First-principles data

When GaY2N3 (space group P3m1) is calculated with CHGNet 0.3.0+D3(BJ) (machine-learned potential), the average volume per atom is 16.1 Å^3/atom.

We ran r2SCAN on trigonal selenium and found that its average volume per atom is 28.8 Å^3/atom. In experiments on it, the volume is 27.10 Å³/atom (diffraction).

We ran rev-vdW-DF2 on PbGeCO (space group P3m1) and found that its average volume per atom is 16.3 Å^3/atom.

We ran PBE on orthorhombic tridymite (silica) (space group C2221) and found that its average volume per atom is 15.7 Å^3/atom. Experimentally, SiO2 (C2221) has a volume of 15.08 Å³/atom (diffraction).

When Pd2AuHg (space group Fm-3m) is calculated with PET-MAD-S 1.6 (machine-learned potential), the average volume per atom is 17.0 Å^3/atom.

We ran PET-MAD-S 1.6+D3(BJ) (machine-learned potential) on indium(III) oxide (space group C2/m) (uniaxial [001] strain of +1%) and found that its average volume per atom is 13.1 Å^3/atom. Measurements on unstrained In2O3 (R-3c) find a volume of 12.61 Å³/atom (diffraction).

When Sn3Si5C4 (space group P3m1) is calculated with PBEsol, the average volume per atom is 16.0 Å^3/atom.

When hexagonal rubidium magnesium fluoride ((0001) plane strained biaxially by +1.2%) is calculated with PET-OMat-S (machine-learned potential), the average volume per atom is 14.9 Å^3/atom.

When Mn2PCl (space group P-6m2) is calculated with PBE, the average volume per atom is 17.3 Å^3/atom.

We ran PBE on Pb2TaSnO6 (space group P4/mmm) and found that its average volume per atom is 14.3 Å^3/atom.

We ran PBE+D3(BJ) on TaMoS4 (space group P-6m2) ((0001) plane strained biaxially by -1.5%) and found that its average volume per atom is 17.6 Å^3/atom.

We ran PBEsol on TaNbN (space group P31m) and found that its average volume per atom is 13.1 Å^3/atom.

We ran r2SCAN on Ru2Ge3 (space group P-4c2) (+0.75% biaxial strain in the (001) plane) and found that its average volume per atom is 15.4 Å^3/atom. As measured, unstrained Ru2Ge3 (P-4c2) has a volume of 14.76 Å³/atom (diffraction).

We ran MACE-MPA-0 (machine-learned potential) on nickel antimonide (space group Fm-3m) and found that its average volume per atom is 18.5 Å^3/atom. Experiment gives NiSb (P63/mmc) a volume of 17.28 Å³/atom (diffraction).

We ran PET-OMat-S (machine-learned potential) on RbCuMnN2 (space group P-4m2) (under 1.5 GPa pressure) and found that its average volume per atom is 16.2 Å^3/atom.

We ran PBEsol on Ba3Ti2SnO9 (space group Cmmm) and found that its average volume per atom is 13.1 Å^3/atom.